Within r2SCAN meta-GGA, Fe8Co2Ga in C2/m is found to have a G of 87.7 GPa, a Young's modulus E of 225 GPa, a negative ratio of transverse to axial strain of 0.29, a volumetric mass density of 8.13 g cm⁻³, a bulk modulus under hydrostatic loading of 175 GPa and a universal anisotropy of 1.4.
Within r2SCAN+U, CaNi2(AsO4)2 in R-3 is found to have a G of 42.3 GPa, a Young's modulus E of 109 GPa, a negative ratio of transverse to axial strain of 0.29, a volumetric mass density of 4.83 g cm⁻³, a bulk modulus under hydrostatic loading of 75.3 GPa and a universal anisotropy of 0.70.
BiMnS2Cl in Pnma was studied in r2SCAN meta-GGA, where its G equals 25.0 GPa, its Young's modulus E equals 62.4 GPa, its negative ratio of transverse to axial strain equals 0.25, its volumetric mass density equals 5.34 g cm⁻³, its bulk modulus under hydrostatic loading equals 40.3 GPa and its universal anisotropy equals 0.22.
hexagonal ZnTe in P63mc was studied in r2SCAN+rVV10, where its G equals 24.7 GPa, its Young's modulus E equals 64.0 GPa, its negative ratio of transverse to axial strain equals 0.29, its volumetric mass density equals 5.70 g cm⁻³, its bulk modulus under hydrostatic loading equals 52.0 GPa and its universal anisotropy equals 0.28. Experiment gives ZnTe (F-43m) a shear modulus of 23.5 GPa, a Poisson's ratio of 0.31 and a bulk modulus of 51 GPa. Experiment gives ZnTe (cubic, F-43m) a density of 5.636 g/cm³ (single crystal, 298 K). Experiment gives ZnTe (zincblende, F-43m) a Young's modulus of 64 GPa (isotropic polycrystal average).
Within r2SCAN meta-GGA, Nb5GaSb2 in I4/mcm is found to have a G of 93.7 GPa, a Young's modulus E of 238 GPa, a negative ratio of transverse to axial strain of 0.27, a volumetric mass density of 8.84 g cm⁻³, a bulk modulus under hydrostatic loading of 174 GPa and a universal anisotropy of 0.06.
ZnBeTe2 in P3m1 was studied in r2SCAN+rVV10, where its G equals 31.5 GPa, its Young's modulus E equals 79.4 GPa, its negative ratio of transverse to axial strain equals 0.26, its volumetric mass density equals 5.42 g cm⁻³, its bulk modulus under hydrostatic loading equals 55.4 GPa and its universal anisotropy equals 0.26.
Within r2SCAN meta-GGA, Ba6Rh2PtAg in R3 is found to have a G of 8.5 GPa, a Young's modulus E of 22.8 GPa, a negative ratio of transverse to axial strain of 0.35, a volumetric mass density of 5.64 g cm⁻³, a bulk modulus under hydrostatic loading of 25.0 GPa and a universal anisotropy of 0.23.
Hf5AuZn4 in P4/mmm was studied in r2SCAN meta-GGA, where its G equals 44.5 GPa, its Young's modulus E equals 120 GPa, its negative ratio of transverse to axial strain equals 0.35, its volumetric mass density equals 12.5 g cm⁻³, its bulk modulus under hydrostatic loading equals 131 GPa and its universal anisotropy equals 2.8.